First-principles data

1. potassium lead chloride (space group P21/c): LAK cell volume per atom 28 Å^3/atom [measured: volume = 27.44 Å³/atom (diffraction)]
2. zinc-blende boron arsenide: r²SCAN bulk modulus B 141 GPa [measured: bulk modulus = 148 GPa (cubic)]
3. KS8Sb5 (space group Pc): revPBE+D3 E_f -0.5 eV/atom
4. scheelite-type barium tungstate: vdW-DF3-opt2 stiffness matrix element C33 84.7 GPa, stiffness matrix element C44 28.5 GPa, stiffness matrix element C66 37.6 GPa
5. body-centered cubic vanadium: RPBE cell volume per atom 14 Å^3/atom [measured: volume = 13.85 Å³/atom (diffraction)]
6. ZrW2O8 (space group P213): PBEsol bulk modulus B 98 GPa [measured: bulk modulus = 74.5 GPa (alpha, cubic, 300 K, resonant ultrasound)]
7. pyrochlore ytterbium titanate: r2SCAN+rVV10, corrected for spin-orbit coupling theoretical VBM–CBM gap 0.6 eV
8. Ba2TbNbO6 (barium terbium niobium oxide) (space group I4/m): HSE06+D3 cell volume per atom 15 Å^3/atom [measured: volume = 15.19 Å³/atom (diffraction)]